Calculated properties

| formula | space group | system | method | remark | result | measured |
|---|---|---|---|---|---|---|
| Ba1 O5 Ti2 | #62 | H interstitial defect, Δμ at the growth limit of lowest defect ΔH<sub>f</sub> | r2SCAN with HSE06 band edges | - | formation energy with Fermi level in mid gap 0.11 eV | - |
| B2 Er1 Ni2(101) | #15 | terminated by NiB over Er | DFT-r2SCAN | - | tensile surface stress averaged over directions 1.7 N/m | - |
| F1 N1 Sr2 | #227 | S incorporated on the F sublattice | DFT-HSE06 | further charges may be stable | transition level above valence band (0/-1) 0.57 eV; transition level below conduction band (0/-1) 1.87 eV | - |
| clinopyroxene CaZnGe<sub>2</sub>O<sub>6</sub> | #15 | vacant Zn site | r2SCAN with HSE06 band edges | - | transition level above valence band (+2/+1) 1.01 eV; transition level below conduction band (+2/+1) 3.49 eV; transition level above valence band (-1/-2) 1.68 eV; transition level below conduction band (-1/-2) 2.83 eV | - |
| ordered Cu<sub>2</sub>Cd<sub>0.5</sub>Zn<sub>0.5</sub>SnS<sub>4</sub>(110) | #111 | terminated by a half-occupied layer of Cu<sub>4</sub>S<sub>4</sub> over CdZnSn<sub>2</sub>S<sub>4</sub>, from the bulk band edges | DFT-HSE06 | - | electron affinity 4.62 eV | - |
| Al1 Fe1 O5 P1(010) | #14 | terminated by O over AlO<sub>2</sub> | r2SCAN+U | - | moment within spheres of topmost atoms (Fe) 3.22 μB | - |
| A-site-ordered BaLaMn<sub>2</sub>O<sub>6</sub>(100) | - | terminated by Mn<sub>2</sub>O<sub>4</sub> over BaLaO<sub>2</sub> | DFT-r2SCAN | - | work function 6.05 eV | - |
| 2H-WSe<sub>2</sub> | - | pair made of P incorporated on the Se sublattice and a vacant W site | DFT-HSE06 | P_Se–v_W can rearrange into a lower defect | binding energy (positive if they attract) (P_Se(-1) + v_W(0) → P_Se–v_W(-1)) 0.61 eV; binding energy (positive if they attract) (P_Se(-1) + v_W(-1) → P_Se–v_W(-2)) 0.08 eV | - |
| bonaccordite (Ni<sub>2</sub>FeO<sub>2</sub>(BO<sub>3</sub>)) | - | (111) facet, terminated by FeO (out of FeO<sub>2</sub>B) over O, OB (out of FeO<sub>2</sub>B) and Ni<sub>2</sub>O<sub>4</sub> | r2SCAN+U | - | outer atoms move out from slab middle (O) 0.02 Å; outer atoms move out from slab middle (Fe) -0.31 Å | - |
| C<sub>4</sub>H<sub>8</sub>CaO<sub>10</sub>P<sub>2</sub> | #13 | - | r2SCAN+rVV10 | - | volume 9.8 Å³ per atom | volume 10.13 Å³/atom (85 K, diffraction) |
| Mo | #229 | Va<sub>Mo</sub>-mediated Au<sub>Mo</sub> diffusion, bcc | DFT-r2SCAN | - | migration barrier (in all three dimensions) 1.52 eV; top of the highest hop in which the guest moves 0.69 eV; activation energy of diffusion 3.89 eV; vacancy formation energy 3.07 eV; solute-vacancy binding energy (positive if they attract) 0.70 eV | - |
| Ga1 Tb1(001) | #63 | terminated by Ga1 Tb1 over Ga1 Tb1 | DFT-r2SCAN | - | surface energy 1.34 J/m² | - |
| BaV4O9 | P2/c | (100) surface, ending in half a plane of Ba over O, from the bulk band edges | DFT-HSE06 | - | electron affinity 1.97 eV | - |
| Ga3 Pd7(010) | #12 | terminated by Ga3 Pd7 over Ga3 Pd7 | DFT-r2SCAN | - | tensile surface stress averaged over directions 2.1 N/m | - |
| MoP2 | Cmc21 | (010) surface, ending in P over Mo | DFT-r2SCAN | - | surface energy 1.38 J/m² | - |
| F6 Li1 Ru1(01-12) | #148 | terminated by F over 2 F, from the bulk band edges | DFT-HSE06 | - | electron affinity 6.95 eV | - |